DFT results

[DFT (r2SCAN)] tetragonal Ta7Mo (I4/mmm), (001) biaxial strain, ε = +1.5%: out-of-plane strain ε_⊥ for the (001) orientation = -1.746 %
[DFT (r2SCAN)] zircon-type lutetium vanadate, uniaxial strain ∥ [110]: +0.5%: cell volume per atom = 12.9 Å^3/atom [experimental value: unstrained LuVO4 (I41/amd): volume 12.80 Å³/atom (298 K, diffraction)]
[GAM] cubic TiCu2Ga (Fm-3m): elastic stiffness coefficient c44 = 120.8 GPa, isotropic Poisson ratio (VRH) = 0.276
[hybrid DFT (HSE06)] monoclinic ZnPbHg4S2Se4 (Cm): mass per unit volume = 7.074 g/cc, mean nearest-neighbour (NN) spacing = 2.541 Å, lattice parameter a = 7.423 Å, b-axis lattice constant = 12.79 Å, unit-cell parameter c = 7.201 Å, angle β between the conventional lattice vectors a and c = 91.53 deg
[DFT (r2SCAN)] monoclinic Ti5Pd2NiSi8 (Pm), +2% biaxial (001) strain at constant perpendicular cell length: mean nearest-neighbour (NN) spacing = 2.481 Å, minimum distance from Ni to its nearest neighbors = 2.449 Å, maximum distance from Ni to its first-shell neighbors = 2.533 Å
[DFT (r2SCAN)] monoclinic Ag8In2Sb (C2/m): formation energy = 0.08 eV atom⁻¹
[PET-OMAD-S (machine-learned potential)] rhombohedral Pd3Al2Sn3 (R-3m): bulk modulus B_0 = 99 GPa
[DFT (r2SCAN)] monoclinic C3H6MoN2O6 (P21/m): theoretical smallest direct gap = 2.989 eV